{"compound": "Heusler ScNi2Ga", "method": "DFT-PBEsol", "volume [Å³/atom]": 13.2, "measured": "volume = 13.67 Å³/atom (diffraction)"}
{"compound": "W3Nb2", "space_group": "I4/mmm", "method": "revPBE", "volume [Å³/atom]": 17.1}
{"compound": "antifluorite Li2Se", "method": "vdW-DF-C09", "Poisson's ratio (Hill average)": 0.171, "longitudinal speed of sound in a polycrystal [km/s]": 4.753, "transverse speed of sound in a polycrystal [km/s]": 2.995, "elastic Debye temperature [K]": 374.2}
{"compound": "AlBP2", "space_group": "P-4m2", "system": "pressurized to 10 GPa", "method": "PET-OMAD-S (machine-learned potential)", "volume [Å³/atom]": 14.5}
{"compound": "rutile SnO2", "space_group": "P42/mnm", "system": "TiO2 (rutile) type input geometry", "method": "DFT-PBEsol", "volume [Å³/atom]": 12.2, "measured": "volume = 11.97 Å³/atom (diffraction)"}
{"compound": "CoIr2Al3", "space_group": "P-3m1", "method": "DFT (LDA)", "remark": "doubtful", "density of states within about 0.4 eV of the Fermi level [states/eV per atom]": 0.330}
{"compound": "Na2HgI4", "space_group": "P-42m", "method": "DFT-PBEsol", "mean electronic relative permittivity": 3.553, "long-wavelength refractive index (mean over directions)": 1.885}
{"compound": "ZrIr2Zn", "space_group": "Fm-3m", "method": "PET-OMAD-S (machine-learned potential)", "volume [Å³/atom]": 15.4}
{"compound": "A15 V3Sn", "space_group": "Pm-3n", "method": "PET-OMat-S (machine-learned potential)", "volume [Å³/atom]": 15.3, "measured": "volume = 15.23 Å³/atom (diffraction)"}
{"compound": "ZrSb", "space_group": "Fm-3m", "method": "DFT-PBEsol", "density of states within about 0.2 eV of the Fermi level [states/eV per atom]": 0.638, "mean Fermi velocity [10⁵ m/s]": 6.049, "shear modulus (Hill average) [GPa]": 40.77, "Young's modulus (Hill average) [GPa]": 107.7, "elastic constant C11 [GPa]": 255.2, "elastic constant C12 [GPa]": 23.01}
{"compound": "SrAlSiH", "space_group": "P3m1", "method": "DFT-PBEsol", "elastic constant C44 [GPa]": 44.74, "Poisson's ratio (Hill average)": 0.186, "longitudinal speed of sound in a polycrystal [km/s]": 5.891, "transverse speed of sound in a polycrystal [km/s]": 3.659, "elastic Debye temperature [K]": 455.2}
{"compound": "InCu", "space_group": "P4/nmm", "method": "MACE-MPA-0 (machine-learned potential)", "volume [Å³/atom]": 18.3}
{"compound": "MoAu3", "space_group": "Fm-3m", "method": "DFT-PBEsol", "remark": "not the ground state", "largest spin moment on one atom [μB]": 0.532}
{"compound": "K2S", "space_group": "Fm-3m", "method": "mBJ", "remark": "doubtful", "hole mass (harmonic mean over directions) [m_e]": 5.385}
{"compound": "TiSiC2", "space_group": "R3m", "system": "+2% biaxial strain in the (0001) plane", "method": "PBE0", "computed band gap [eV]": 2.81}
{"compound": "Sc2GaN3", "space_group": "I4/mmm", "system": "-4.5% uniaxial deformation along [001], cell otherwise fixed", "method": "MACE-MPA-0 (machine-learned potential)", "energy relative to the unstrained cell [meV/atom]": 26.69, "uniaxial stress, positive in tension [GPa]": -18.71}